Compound & Space group & experiment & Method & Result \\
\hline
Zn2Sb3As & P41 & - & hybrid DFT (HSE06) & computed least direct gap 1.26 eV \\
Cs4Zn2PbSn & Pmmn & - & hybrid DFT (HSE06) & computed least direct gap 0.83 eV; computed band gap with spin-orbit coupling 0.83 eV; density 4.49 g/cm³; energy above competing phases 1 meV/atom \\
Na2PbNiO4 & P2/m & - & r2SCAN+U & computed least direct gap 1.31 eV \\
Ba3CaMg5Bi6 & Cm & - & hybrid DFT (HSE06) & computed least direct gap 1.09 eV \\
BeB2C2 & Pmmn & - & hybrid DFT (HSE06) & computed least direct gap 1.66 eV; density 2.35 g/cm³; energy above competing phases 30 meV/atom \\
Ag2HgSnTe3S & Cm & - & hybrid DFT (HSE06) & computed least direct gap 0.56 eV \\
VO & Cmcm & - & hybrid DFT (HSE06) & computed least direct gap 3.37 eV \\
AlSbSe & Pm & - & r2SCAN+rVV10 & computed least direct gap 1.71 eV \\
wolframite-type GaTaO4 & - & band gap 4.61 eV (powder, diffuse reflectance) & hybrid DFT (HSE06) & computed least direct gap 5.38 eV; computed band gap with spin-orbit coupling 5.17 eV \\
CaMgAl4C4 & P-3m1 & - & hybrid DFT (HSE06) & computed least direct gap 2.60 eV \\
AlSiO2N & Pca21 & - & hybrid DFT (HSE06) & computed least direct gap 4.63 eV \\
zinc-blende GeC & F-43m & - & hybrid DFT (HSE06) & computed least direct gap 4.59 eV; density 5.93 g/cm³; energy above competing phases 385 meV/atom \\
Lu4GeMo3O14 & R3 & - & r2SCAN+U & computed least direct gap 1.77 eV \\
TlAg2InO4 & P-3m1 & - & hybrid DFT (HSE06) & computed least direct gap 1.40 eV; computed band gap with spin-orbit coupling 0.83 eV; density 8.03 g/cm³; energy above competing phases 7 meV/atom \\
Cu3Pd2PtO6 & Pmna & - & hybrid DFT (HSE06) & computed least direct gap 2.96 eV \\
In2GaSiS3 & P-3m1 & - & HSE06+D3 & computed least direct gap 1.51 eV; computed band gap with spin-orbit coupling 1.51 eV; density 4.33 g/cm³; energy above competing phases 36 meV/atom \\